Computed values

According to r2SCAN, PaOs<sub>2</sub> (space group C222<sub>1</sub>) has a current spin polarisation (positive for majority spin) of 0.00 %, an ω<sub>p</sub>,min over all directions of 1.53 eV, a maximum plasma frequency over all directions of 1.88 eV, a ρλ product of 24.0 10⁻¹⁶ Ω m², a resistivity–mean free path product along the most favorable axis of 19.6 10⁻¹⁶ Ω m² and a ρ × λ (worst-case axis) of 29.3 10⁻¹⁶ Ω m².

Experimentally, GeO2 (P42/mnm) has a thermal conductivity of 52.9 W/(m K) (film, 1100 nm, along c, 300 K, time-domain thermoreflectance). According to HSE06, GeO<sub>2</sub> (space group Pmn2<sub>1</sub>) (temperature: 300) has a largest principal value of the lattice thermal conductivity tensor at 300 K (HSE06, phonon BTE) of 43.42 W/(m·K), an average isotopically pure lattice thermal conductivity at 300 K (BTE, HSE06) of 27.52 W/(m·K), a fraction of the scattering of heat-carrying phonons arising from four-phonon (4ph) processes in an HSE06 Boltzmann transport calculation at 300 K of 2.4 %, a phonon mean free path at 50% cumulative lattice thermal conductivity at 300 K (BTE, HSE06) of 77.9 nm, a HSE06 lattice thermal conductivity in the a direction at 300 K from the phonon BTE of 43.42 W/(m·K) and a HSE06-BTE κ<sub>l</sub> ∥ b at 300 K of 14.13 W/(m·K).

According to HSE06, Al<sub>9</sub>Sb<sub>7</sub>Te<sub>3</sub> (space group Imm2) has a calculated band gap E<sub>g</sub> of 0.36 eV.

At the r2SCAN level, Sr3Nb3Mo4S14F3 (space group P-6) shows a cell volume per atom of 20.4 Å^3/atom.

According to r²SCAN+rVV10, Ba<sub>2</sub>CdTaO<sub>6</sub> (space group Fm-3m) has a Drude plasma frequency for E ∥ a of 3.03 eV, a b-axis plasma energy ħω_p of 3.03 eV, a c-axis plasma frequency of 3.03 eV and a maximum plasma frequency over all directions of 3.03 eV.

At the r2SCAN level, Be<sub>2</sub>VN<sub>3</sub> (space group Cmc2<sub>1</sub>) shows a net spin moment of 0.00 Bohr magnetons per atom.

At the the Bethe-Salpeter equation (on r²SCAN's bands) level, Ba3GeO4 (space group Pmn21) shows a BSE binding energy of the lowest singlet exciton of 0.608 eV, a ΔE<sub>ST</sub> of 770.2 meV, a lowest bright exciton oscillator strength for optimally polarised light of 9.4 per nm³, a total oscillator strength of the first bright excitonic transition of 3.14 per nm³, an offset above S<sub>1</sub> of the lowest singlet exciton that is not optically dark of 0.000 meV and an energy separation from S<sub>1</sub> to the first bright excitonic state of 0.000 meV.

According to PBEsol, Mg3Pd6Sn (space group P4/mmm) has a net spin moment of 0.00 Bohr magnetons per atom.